Computed values

compound; space group; method; r2SCAN-calculated ε_inf; experimental value
Sr₂CaTi₃O₉; P4/mmm; r²SCAN; 5.60; -
Ruddlesden–Popper Sr₃Ti₂O₇; I4/mmm; r²SCAN; 4.90; electronic permittivity 4.7 (powder, infrared reflectivity fit)
Rb₂Pt(CN)₄; Imma; r²SCAN; 2.69; -
NaInS2; I-42d; r²SCAN; 4.19; -
Pb₃(AsO₄)₂; R3̄m; r²SCAN; 4.75; -
LiSb₃O₈; C2/c; r²SCAN; 4.02; -
LiSiBO₄; I4̄; r²SCAN; 2.62; -
Cs₂AgTaS₄; Fddd; r²SCAN; 3.63; -
Zn2SiO4; R-3; r²SCAN; 2.97; -
RuTeSe; P2₁3; r²SCAN; 16.71; -
AgAlSiTe₄; I4̄; r²SCAN; 8.69; -
Ag₂InGaTe₄; I4̄; r²SCAN; 9.87; -
PbBe₁₅Se₈S₈; Fmm2; r²SCAN; 5.70; -
Ag₅SbS₄; Cmc2₁; r²SCAN; 8.71; -
AgCd₂GaSe₂S₂; Cm; r²SCAN; 6.95; -
sillimanite (Al₂SiO₅); Pnma; r²SCAN; 2.74; -
TlBSe₃; Cc; r²SCAN; 7.74; -
defect chalcopyrite CdGa2Te4; I-4; r²SCAN; 8.99; -
Ag2InAlTe4; I-4; r²SCAN; 8.40; -
KGe3As3; Pnma; r²SCAN; 9.02; -
Cd₅Te₄Se; I4̄; r²SCAN; 7.33; -
ZnSc₂S₄ thiospinel; -; r²SCAN; 6.79; -
Na3Ga3Te2O12; Ia-3d; r²SCAN; 3.37; -
CdZn₇S₈; F4̄3m; r²SCAN; 5.45; -
CdAl4As3PSe; R3m; r²SCAN; 7.75; -
cubic ScN; -; r²SCAN; 10.24; ScN (Fm-3m): electronic permittivity 8.3 (film, spectroscopic ellipsometry)
Ge₂As₂Se₅; P3̄m1; r²SCAN; 42.78; -
gurimite (Ba₃V₂O₈); -; r²SCAN; 3.72; -
Rb2Cd2O3; P21/c; r²SCAN; 4.25; -
PbBi₂Nb₂O₉; Cmc2₁; r²SCAN; 5.83; -
Cu₂GaBS₄; I4̄; r²SCAN; 7.51; -
Cu4SnP10; R3m; r²SCAN; 14.31; -